Simulation summary

hybrid DFT (HSE06) gives MnAl2 in P4/mmm a density of states within about 0.4 eV of the Fermi level of 0.345 states/eV per atom, a spin polarisation near the Fermi level of -17.29 % and a largest spin moment on one atom of 3.587 μB.

HSE06+D3(BJ) gives AsOS2Sb in P4/nmm a volume of 17.8 Å³/atom.

DFT (r2SCAN) predicts that platinum manganese in Pmma has a density of 13.81 g/cm³, a mean distance to the nearest neighbour of 2.717 Å, a lattice constant a of 4.533 Å, a lattice constant b of 2.861 Å, a lattice constant c of 4.637 Å and a mean distance from the Mn site to its 12 nearest neighbours of 2.780 Å.

PET-OMAD-S (machine-learned potential) predicts that AgAlMg2Se4 in I-42m has an energy of formation of -0.89 eV/atom.

r2SCAN+rVV10 gives MgO4Sn3 in Amm2 a volume of 17.1 Å³/atom.

DFT (r2SCAN) predicts that strontium metavanadate in C2/m ((010)-plane biaxial strain: +2.4%) has an energy relative to the unstrained cell of 3.393 meV/atom.

SevenNet-l3i5 (machine-learned potential) gives AuK5O2S in P4/mmm (remark: without LO-TO splitting) a top optical phonon of 553 cm-1.

r2SCAN+D3(BJ)+SOC gives CaCu2Ga2La in P-3m1 an energy of formation of -0.40 eV/atom.

r2SCAN+D3(BJ)-ATM gives RbSeTl in R3m (remark: without LO-TO splitting) a top optical phonon of 134 cm-1.

HSE06+D3 gives ZrF2 in R3m a computed band gap of 2.48 eV.

hybrid DFT (HSE06) gives RbKPdBr3Cl in Pm an energy of formation of -1.44 eV/atom.

DFT-PBEsol predicts that Ba2CaCdSe4 in P2/m has an energy of formation of -1.61 eV/atom.

hybrid DFT (HSE06) predicts that Ir2MoZr3 in Cmmm (keeping the Ti3MoIr2 lattice) has a lowest optical phonon at the zone centre (negative if imaginary) of 120.6 cm⁻¹.

N12 predicts that HgZn3S3Te in R3m (-0.8% uniaxial strain along [1-100]) has a computed band gap of 0.00 eV.

DFT (LDA) predicts that YNb2Al4 in I4/mmm has an energy of formation of -0.44 eV/atom.

DFT (r2SCAN) predicts that AlNbTi in Imma has a volume of 16.8 Å³/atom.

hybrid DFT (HSE06) gives In5GaS8 in I-4 a bulk modulus of 43 GPa.

hybrid DFT (HSE06) gives CoZr2 in I4/mcm an energy of formation of -0.04 eV/atom. Measurements on it find a formation enthalpy of -79.3 kJ/mol (by direct synthesis calorimetry).

AM05 gives Cs2GeHgSe4 in I-42m a volume of 33.3 Å³/atom.

r2SCAN+D4 predicts that SrCaNBr in P63mc (on the lattice of SrCaNI) has a computed band gap of 2.38 eV.

HSEsol gives PdRuSi2 in P4/mmm a computed band gap of 0.00 eV.

DFT (r2SCAN) gives YbNi2Si2 in I4/mmm (-0.75% biaxial strain in the (100) plane) a lattice constant c of 9.485 Å, a density of 7.923 g/cm³, a mean distance to the nearest neighbour of 2.419 Å, a shortest distance from Yb to its first shell of neighbours of 3.021 Å, a longest distance from Yb to its first shell of neighbours of 3.090 Å and a strain normal to the (100) plane of 0.592 %.

r2SCAN+SOC predicts that MoCuZn in P4mm has a density of states within about 0.2 eV of the Fermi level of 0.497 states/eV per atom.

DFT (r2SCAN) predicts that AlPS3Se in P1 (+1.6% biaxial strain in the (001) plane) has a static permittivity of 7.2.